DFT results

crystal	space group	case	functional	remark	result	measured
Pb2NbZrO6	No. 123	-	r²SCAN	-	formation energy -2.45 eV atom⁻¹	-
InSc3Al2N6	No. 156	in the InGa3Al2N6 lattice	GGA-PBE	-	directionally averaged hole effective mass (harmonic mean) 0.664 m₀	-
Co3Cu	I4/mmm	-	GGA-PBE	-	electronic density of states near the Fermi level (within about 0.2 eV) 1.296 states/eV per atom; average electron speed at the Fermi level 2.456 10⁵ m/s; spin polarization P close to the Fermi level -75.17 %; largest local spin magnetic moment μ_spin 1.733 μ_B; ħω_p (directional average) 6.309 eV; ωp (basal plane) 6.272 eV	-
ordered LiTa0.5Nb0.5O3	No. 148	+4.5% biaxial strain parallel to (0001), zero out-of-plane strain	GGA-PBEsol	-	mean nearest-neighbor separation 2.043 Å; minimum distance from Nb to its nearest neighbors 2.004 Å; longest Nb bond length in the first coordination shell 2.004 Å	-
orthorhombic PtSi	Pnma	+1.6% uniaxial strain along [001], other dimensions held	GGA-PBE	-	electronic density of states near the Fermi level (within about 0.2 eV) 0.243 states/eV per atom; energy difference ΔE with respect to the unstrained lattice 3.271 meV atom⁻¹; uniaxial stress (tension positive) 4.160 GPa	-
RhCu2Al6	No. 12	under uniaxial strain of -2% in the [100] direction	GGA-PBE	-	longest Al bond length in the first coordination shell 3.150 Å; mean ε_trans 0.704 %	-
Nb6WC2As5	No. 156	-	GGA-PBEsol	-	mass density 8.926 g/cm³; mean nearest-neighbor separation 2.457 Å; a-axis length 3.222 Å; c lattice constant 23.59 Å; average distance from the As site to its 6 nearest neighbors 2.594 Å	-
Bi2O3 (bismuth oxide)	No. 227	-	rev-vdW-DF2	-	atomic volume 17.8 Å³ per atom	Bi2O3 (P-421c): volume = 16.91 Å³/atom (diffraction)
pyrite-type CdS2	No. 205	under uniaxial strain of +2% in the [111] direction	GGA-PBEsol	-	lowest zone-center optical phonon frequency (negative if imaginary) 51.36 cm-1; direction-averaged optical dielectric constant 8.059; long-wavelength refractive index n∞ averaged over polarisation directions 2.839	-
ordered In0.25Ga0.25Al0.5N	No. 115	-	AM05	-	atomic volume 11.9 Å³ per atom	-
Cr3P	No. 121	-	PET-OMat-S (machine-learned potential)	-	formation energy -0.33 eV atom⁻¹	Cr3P (I-4): formation enthalpy = -184.2 kJ/mol (powder, 298.15 K, Knudsen effusion and DSC)
TiTaCo2Al8	Imm2	+1% biaxial strain in the (001) plane	GGA-PBEsol	-	net magnetic moment μ 0.05 μ_B/atom	-
MnFePtCo5	Pmmm	-3.6% uniaxial strain along [001], other dimensions held	GGA-PBEsol	-	mean nearest-neighbor separation 2.414 Å; minimum distance from Co to its nearest neighbors 2.387 Å; longest Co bond length in the first coordination shell 2.653 Å	-
MnSb2VO6	C2/c	-	PBE+U	-	largest local spin magnetic moment μ_spin 4.590 μ_B	-
ordered Hf0.5Zr0.5GeO4	No. 82	under biaxial strain of -4.5% in the (001) plane	HSE06@PBE	-	computed electronic band gap 6.40 eV	-
MnBi2Te4	-	two-dimensional structure, +3% in-plane biaxial strain	WC	-	largest local spin magnetic moment μ_spin 4.316 μ_B	-
SnZnSeTe	R3m	-	GGA-PBEsol	-	a-axis length 4.082 Å; c lattice constant 20.23 Å; mass density 6.666 g/cm³; mean nearest-neighbor separation 2.811 Å	-
ordered Rb0.5Li0.5CuTe	No. 164	-	LAK	doubtful: it includes the strain energy of another functional's geometry	formation energy -0.62 eV atom⁻¹	-
ScPb2BiS6	No. 225	-	r²SCAN	-	electronic density of states near the Fermi level (within about 0.2 eV) 0.562 states/eV per atom	-
cubic SRO	No. 221	-	GGA-PBEsol	not the ground state; doubtful: it includes the strain energy of another functional's geometry	formation energy -1.85 eV atom⁻¹	-
ordered W0.5Mo0.5SbCl	No. 187	-	rev-vdW-DF2	-	a-axis length 3.173 Å; c lattice constant 14.54 Å; mass density 7.784 g/cm³; mean nearest-neighbor separation 2.683 Å	-
cubic perovskite SrNbO3	Pm-3m	-	PW91	doubtful	electronic density of states near the Fermi level (within about 0.2 eV) 0.236 states/eV per atom	-
Fe5Co3	No. 65	under biaxial strain of -0.75% in the (001) plane	GGA-PBE	-	net magnetic moment μ 2.24 μ_B/atom	-
ordered Ge0.75Si0.25	No. 164	[0001] axis strained by +1.6%, remaining dimensions unchanged	HSE	-	computed electronic band gap 0.73 eV	-